Simulation summary

Task: estimate the r²SCAN+rVV10 result for ScPrCl6 [P-6] (remark: 4f levels left out).
Answer: computed band gap 3.4 eV

Q: What does r²SCAN+rVV10 give for SnP2S6 [R3]?
A: The computed band gap is 1.6 eV.
In the lab, it shows a band gap of 2.3 eV (layered rhombohedral R3, single crystal, UV-Vis-NIR transmission).

Task: estimate the r²SCAN result for SnAuSb8 [R-3m].
Answer: computed band gap 0.0 eV

Q: What does rev-vdW-DF2 give for SbTeI (antimony telluroiodide) [C2/m]?
A: The computed band gap is 0.7 eV.
Measurements on SbTeI (phase not stated) find an optical gap of 1.25 eV (along c, E parallel to c).

Task: estimate the HSE06 result for BiPbNaSe3 [Pm].
Answer: computed band gap 0.7 eV

Task: estimate the r²SCAN result for NbAu3Te4 [Fmm2].
Answer: computed band gap 0.6 eV

Q: What does an optimally tuned hybrid with spin-orbit coupling give for NaAgNb2O6 [R3]?
A: The computed band gap is 4.7 eV.

Q: What does HSE06 give for Cs2U2O7 [C2/m]?
A: The computed band gap is 3.5 eV.

Task: estimate the DD-r²SCANH with spin-orbit coupling result for SrBaNH [R-3m].
Answer: computed band gap 2.6 eV

Task: estimate the HSE06 result for Li3(CN2)(OCN) [R3m].
Answer: computed band gap 4.2 eV

Q: What does r²SCAN+rVV10 give for Ge7Se6Br2 [R3m]?
A: The computed band gap is 1.1 eV.

Q: What does HSE06 give for WRbB3O8 [P1]?
A: The computed band gap is 4.2 eV.

Q: What does HSE06 give for Sb2PoTe2 [R-3m]?
A: The computed band gap is 0.1 eV.

Task: estimate the HSE06 result for Ti4Pb3BaO12 [I4mm].
Answer: computed band gap 3.2 eV

Task: estimate the r²SCAN result for ScSbO3 [R-3].
Answer: computed band gap 3.4 eV

Task: estimate the HSE06 result for LiSbO3 (lithium antimonate) [R3c].
Answer: computed band gap 3.8 eV

Q: What does HSE06 give for Hg2BiF5 [Amm2]?
A: The computed band gap is 3.7 eV.

Task: estimate the DD-r²SCANH with spin-orbit coupling result for PbBa3S4 [Pm-3m].
Answer: computed band gap 1.5 eV

Task: estimate the PBE result for SrCdBi2 [I4/mmm].
Answer: computed band gap 0.0 eV

Task: estimate the HSE06 result for KSeO2F [P21/m].
Answer: computed band gap 4.9 eV

Q: What does HSE06 give for TcNa3O2N2 [Fmm2]?
A: The computed band gap is 3.5 eV.

Task: estimate the r²SCAN result for PbSr2 [P63/mmc].
Answer: computed band gap 0.0 eV

Q: What does HSE06 give for K2CuCl3 (potassium trichlorocuprate(I)) [Pnma]?
A: The computed band gap is 4.1 eV.

Q: What does HSE06+D3 give for CdGeSb2Br4 [P3m1]?
A: The computed band gap is 1.0 eV.

Task: estimate the HSE06 result for LiCaBi [Pnma].
Answer: computed band gap 1.1 eV

Q: What does an optimally tuned hybrid with spin-orbit coupling give for GaHgF4 [P-1]?
A: The computed band gap is 6.5 eV.

Q: What does r²SCAN give for C15 Fe2Zr [Fd-3m]?
A: The computed band gap is 0.0 eV.

Task: estimate the HSE06 result for TlYSe2 [P63/mmc].
Answer: computed band gap 1.7 eV

Task: estimate the r²SCAN result for Pd2LiB [Amm2].
Answer: computed band gap 0.0 eV

Q: What does HSE06 give for Pb(OH)Cl [Pnma]?
A: The computed band gap is 4.4 eV.

Task: estimate the HSE06 result for BiO(NO3) (bismuthyl nitrate) [Cm].
Answer: computed band gap 2.5 eV

Task: estimate the HSE06 result for ThCs2Cl6 [P-3m1].
Answer: computed band gap 6.3 eV